cubic TlPb3Se4 (Pm-3m, #221) was studied in r2SCAN+rVV10, where its bulk modulus K equals 53 GPa.

B2 MnNi (Pm-3m) was studied in DFT-r2SCAN, where its bulk modulus K equals 152 GPa.

the monoclinic Mg7In5 (31-3) surface (C2/m, #12) was studied in DFT-r2SCAN, where its E_vac − EF equals 3.75 eV.

pyrochlore Mn2In2O7 (gap: G0W0, wavelength: 589, thickness: 30) was studied in r2SCAN+rVV10 with independent particles and G0W0's gap, where its spread of the absorption onset energy E_onset between polarisations equals 0.00 eV, its absorption coefficient at 589 nm equals 0.00 per μm, its theoretical maximum solar cell efficiency for a film 30 nm thick equals 0.51 % and its IPA optical dielectric constant equals 6.22.

the tetragonal HoZnIn5 (001) surface (P4/mmm, #123) was studied in r2SCAN+rVV10, where its surface energy σ equals 0.79 J/m^2.

monoclinic YCuW2O8 (P2/c, #13) was studied in DFT-HSE06, where its static dielectric constant κ equals 16.6.

Within r2SCAN0, SrZn2O3 (Cmc21) is found to have a theoretical minimum vertical gap between the valence and conduction bands of 4.35 eV, a volumetric mass density of 5.27 g/cm³ and an energy above the lowest-energy combination of other phases of 24 meV per atom.

orthorhombic RbSn3As3 (Pnma, #62) was studied in r2SCAN+rVV10, where its lattice contribution to the thermal conductivity at 300 K, maximized over direction (Boltzmann equation, r2SCAN functional) equals 3.50 W/(m K).

Within r2SCAN+rVV10, the cubic BiRhS (201) surface (P2_13, #198) is found to have a surface energy σ of 1.35 J/m^2.

cubic Ca4Ru6O19 (I23, #197) (treated as non-magnetic) was studied in DFT-r2SCAN, where its volumetric mass density equals 4.85 g/cm³, its crystal binding energy relative to isolated atoms equals 5.11 eV per atom and its Fermi-level density of states equals 0.384 per eV per atom.

Within r2SCAN+rVV10, hexagonal BaZn(BO3)F (P-6, #174) is found to have a mean atomic volume of 13.4 A^3/atom. As measured, BaZn(BO3)F (P-6) has a volume of 13.59 Å³/atom (diffraction).

Within DFT-r2SCAN, the (11-20) surface of SrZn7O8 (P3m1) is found to have a surface energy σ of 0.64 J/m^2.